{"compound": "Ta3W2Mo", "space_group": "Cmmm", "system": "(010) slab, film 20.3 angstroms in thickness", "method": "HSE06", "calculated band gap [eV]": 0.0}
{"compound": "CaMgSn6", "space_group": "P4/mmm", "system": "hafnium substituting for calcium, sublattice concentration 1/4", "method": "r²SCAN", "unit cell dimension a [angstrom]": 4.706, "length of lattice vector c [angstrom]": 9.344, "average nearest-neighbor distance at the 12-coordinate dopant site [angstrom]": 3.212, "relative change in mean atomic volume [%]": -0.868}
{"compound": "IrNi14Ga", "space_group": "Amm2", "method": "vdW-DF2", "average DOS within approximately ±0.4 eV of the Fermi level [states/eV per atom]": 1.533, "spin polarization near E_F [%]": -39.25, "maximum site-projected spin moment [Bohr magnetons]": 0.593}
{"compound": "TaNbMoCr", "space_group": "F-43m", "system": "(110) slab, film 4.4 angstroms in thickness", "method": "HSE06", "calculated band gap [eV]": 0.0}
{"compound": "Y2Pd3RhGe4", "space_group": "P-4m2", "system": "neutral palladium vacancy (5-fold site), 40-atom cell, chemical potentials of the pure elements", "method": "SevenNet-0 (machine-learned potential)", "formation enthalpy [eV]": 1.0}
{"compound": "In5GaTeSe5", "space_group": "Cm", "method": "r2SCAN+D3(BJ)", "formation energy per atom [eV per atom]": -0.6}
{"compound": "ZrSn4S4Se6", "space_group": "P3m1", "system": "antimony substituting for selenium (site 4 of 6), sublattice concentration 1/18", "method": "r2SCAN+D3(BJ)", "remark": "doubtful: the moment doesn't fit the electron count, so bands are partly filled on this k-mesh", "net spin magnetic moment per cell [Bohr magnetons]": 0.750, "maximum site-projected spin moment [Bohr magnetons]": 0.175}
{"compound": "Nb3Al5", "space_group": "P4/mmm", "system": "Ge substituting for Al (next to 6 Al and 6 Nb), 1 in 20", "method": "rSCAN", "average DOS within approximately ±0.4 eV of the Fermi level [states/eV per atom]": 0.419}
{"compound": "MgHf4N5", "space_group": "I4/m", "system": "(110) slab, film 10.0 angstroms in thickness", "method": "r²SCAN", "E_surf [J/m2]": 2.6}
{"compound": "Hg2SeTe", "space_group": "Pmn21", "system": "(110) slab, film 8.0 angstroms in thickness", "method": "optB88-vdW", "IP [eV]": 5.3}
{"compound": "tin dioxide (SnO2)", "space_group": "Pnma", "system": "(001) slab, film 11.3 angstroms in thickness", "lab value": "bulk SnO2 (phase not stated): band gap 3.5 eV (before swift heavy ion irradiation)", "method": "r2SCAN+D3(BJ)", "calculated band gap [eV]": 2.0}
{"compound": "Ti2TaAl9", "space_group": "C2/m", "method": "EAM (force field)", "volume per atom [A^3/atom]": 17}
{"compound": "beta-ZnP2", "space_group": "P21/c", "system": "B substituting for P (site 4 of 4), 1 in 16", "method": "MS1", "remark": "doubtful: it includes the strain energy of another functional's geometry", "ΔE_sub [eV]": 2.6}
{"compound": "LaAu4Ag2", "space_group": "I4/mmm", "method": "PBEsol", "volume per atom [A^3/atom]": 19}
{"compound": "Al3PAs2", "space_group": "Cmc21", "method": "PBEsol", "aggregate compressional wave velocity V_P [km s⁻¹]": 6.299, "polycrystalline transverse sound velocity [km s⁻¹]": 3.482, "Debye temperature from elastic constants [K]": 411.6}
{"compound": "CsCuC2", "space_group": "P42/mmc", "method": "HSE06", "calculated widest gap in the density of states around E_F [eV]": 2.962, "calculated electronic gap between occupied and empty levels [eV]": 2.962}
{"compound": "La2Au2Ga", "space_group": "P4/mbm", "system": "(100) surface, 7.9 Å film", "method": "PET-MAD-S 1.6 (machine-learned potential)", "E_surf [J/m2]": 1.0}
{"compound": "Fr2NaInF6", "space_group": "Fm-3m", "system": "(110) slab, film 12.7 angstroms in thickness", "method": "PBEsol", "IP [eV]": 7.6}
{"compound": "Y3PtAuAgIn3", "space_group": "P3", "method": "MS-PBEl", "average DOS within approximately ±0.4 eV of the Fermi level [states/eV per atom]": 0.416}
{"compound": "VSnS4", "space_group": "P21/c", "system": "neutral sulfur-on-vanadium antisite defect, 24-atom supercell", "method": "HSE06", "average DOS within approximately ±0.4 eV of the Fermi level [states/eV per atom]": 0.207, "spin polarization near E_F [%]": 17.12, "net spin magnetic moment per cell [Bohr magnetons]": 2.958, "maximum site-projected spin moment [Bohr magnetons]": 1.611}
{"compound": "VMo4", "space_group": "R-3m", "method": "PBEsol", "bulk modulus B_0 [GPa]": 266}
{"compound": "In2Ga4BP7", "space_group": "Cm", "system": "Pb substituting for In (site 2 of 2), 1 in 4", "method": "LDA", "remark": "doubtful: it includes the strain energy of another functional's geometry", "ΔE_sub [eV]": 1.7}
{"compound": "MgZn2O3", "space_group": "Pmn21", "system": "neutral magnesium vacancy, 48-atom supercell", "lab value": "MgZn2O3 (alloy, P63mc): band gap 3.99 eV (film, optical transmission)", "method": "PBEsol", "remark": "doubtful: the moment doesn't fit the electron count, so bands are partly filled on this k-mesh", "calculated widest gap in the density of states around E_F [eV]": 1.348, "calculated electronic gap between occupied and empty levels [eV]": 0.000}
{"compound": "LiBaP", "space_group": "P63/mmc", "system": "(11-20) slab, film 9.0 angstroms in thickness", "method": "vdW-DF3-opt2", "E_vac − E_CBM [eV]": 2.5}
{"compound": "ZrPdIn2", "system": "film with its surfaces parallel to the (001) planes, thickness ≈ 10 Å, indices referred to the ordered cell, Al substituted for the outermost In", "method": "PBEsol", "average DOS within approximately ±0.2 eV of the Fermi level [states/eV per atom]": 0.706}
{"compound": "CsBiN", "space_group": "C2/m", "method": "PET-OMat-S (machine-learned potential)", "remark": "doubtful: it relaxed to a cell whose proportions differ from the given one's by over 8%", "volume per atom [A^3/atom]": 42}
{"compound": "Ag2PdF4", "space_group": "P21/c", "method": "PBEsol", "formation energy per atom [eV per atom]": -1.0}
{"compound": "HgGeSb2", "space_group": "I-42d", "system": "(110) slab, film 9.0 angstroms in thickness", "method": "r²SCAN", "E_vac − E_CBM [eV]": 4.5}
{"compound": "InPS2Se2", "space_group": "C2", "system": "(100) slab, film 5.9 angstroms in thickness", "method": "PBEsol", "mean NN distance [angstrom]": 2.174, "height difference between the highest and lowest nuclei in the film [angstrom]": 5.519, "minimum nearest-neighbour distance [angstrom]": 2.049}
{"compound": "BaCaZnIn", "space_group": "F-43m", "system": "(110) slab, film 8.3 angstroms in thickness", "method": "HSE06", "calculated band gap [eV]": 0.0}
{"compound": "Mg2PdO4", "space_group": "Cmmm", "method": "PBEsol+DMFT", "largest long-lived d-shell local moment in the paramagnetic state [Bohr magnetons]": 0.000, "largest instantaneous d-shell moment m_inst [Bohr magnetons]": 1.095}
{"compound": "Ti3MoC4", "space_group": "R-3m", "system": "(11-20) slab, film 4.6 angstroms in thickness", "method": "PBEsol", "work function [eV]": 4.1}